Calculated properties

monoclinic AsKSe₂ (Cc), r2SCAN+rVV10 optimized structure
functional: r²SCAN0
calculated band gap: 3.12 eV

sylvanite AgAuTe₄
functional: r2SCAN
bulk modulus: 31 GPa
experiment: bulk modulus = 41.1 GPa (low-pressure monoclinic P2/c, single crystal, 300 K, high-pressure XRD)

rock salt calcium telluride
functional: r²SCAN+rVV10, corrected for spin-orbit coupling
energy of formation: -1.92 eV per atom
experiment: formation enthalpy = -1.37 eV/atom

hexagonal Mo₃O₈Zn₂ (P6₃mc)
functional: r2SCAN
volume: 11.0 Å³ per atom
experiment: volume = 10.94 Å³/atom (diffraction)

monoclinic I₅LaO₁₆V (P2₁/c)
functional: r2SCAN
volume: 15.5 Å³ per atom
experiment: volume = 15.52 Å³/atom (293 K, diffraction)

monoclinic CdGe₂Na₂Se₆ (Cc), r2SCAN+rVV10 optimized structure
functional: HISS
calculated least direct gap: 2.83 eV

C15 V₂Zr (Fd3̄m)
functional: rev-vdW-DF2
volume: 16.2 Å³ per atom
experiment: volume = 17.23 Å³/atom (diffraction)

rock salt potassium bromide
functional: r²SCAN+D4
bulk modulus: 17 GPa
experiment: bulk modulus = 15.4 GPa (298 K, compressibility)